r²SCAN run on hexagonal WO₃ in #173 finished: average volume per atom = 14.9 Å³ per atom [lab value: WO3 (P21/c): volume 13.22 Å³/atom (diffraction)]
GGA-PBEsol run on rhombohedral Ca₂N in #166 finished: electrical resistivity at 300 K = 11.1 μΩ·cm
r²SCAN run on monoclinic Zn₉Ga₄Te₁₁ in #6 finished: magnetic moment per atom = 0.00 μB per atom
r2SCAN+rVV10 run on (0 0 1) monoclinic CsAlTe₂ surface in #15 finished: valence band maximum below the vacuum level = 4.60 eV
r2SCAN+rVV10 run on rhombohedral VO(OH) in #160 finished: bulk modulus B = 97 GPa
r²SCAN run on tetragonal LaNiPO in #129 finished: magnetic moment per atom = 0.00 μB per atom
HSE run on cubic Cs₄SnTe₄ in #218 finished: calculated energy gap = 2.53 eV
HSE run on tetragonal PbGa₂Te₄ in #97 finished: calculated direct gap Eg^dir = 1.66 eV
r2SCAN+rVV10 run on triclinic NaLiV₂Mo₂O₁₂ in #1 finished: volumetric mass density = 4.15 g cm⁻³, E_coh = 5.57 eV per atom
r2SCAN+rVV10 run on (011̄2) trigonal InGeS surface in #156 (remark: may be polar) finished: specific surface energy = 0.65 J m-2
r2SCAN's bands fitted to HSE06's (with spin-orbit coupling) run on ZnPbP8 in P4/nmm, temperature: 600, bands: hse06, carriers: holes, doping: 19 finished: HSE06+SOC band gap of the bands used = 0.41 eV
r²SCAN run on hexagonal BaFeO₃ in #194 finished: E_form = -2.23 eV per atom
r2SCAN, from the optical spectrum run on monoclinic IrTe₂ in #12 finished: plasma frequency ωp of the free electrons = 2.12 eV [lab value: IrTe2 (P-3m1): plasma energy 4.84 eV (single crystal, in the basal plane, 300 K, reflectance)]
r²SCAN run on tetragonal NbMnFe₂Co₄ in #139 finished: maximum on-site magnetic moment = 3.47 μ_B, net magnetization = 1.78 T, unsigned degree of spin polarisation at EF = 4 %, energy change from FM to the most stable non-FM ordering = 149 meV per magnetic atom
r²SCAN run on rhombohedral CaRhAl₄As₂ in #166 finished: average volume per atom = 19.9 Å³ per atom
r²SCAN run on monoclinic Ta₁₆B₁₅ in #5 finished: magnetic moment per atom = 0.00 μB per atom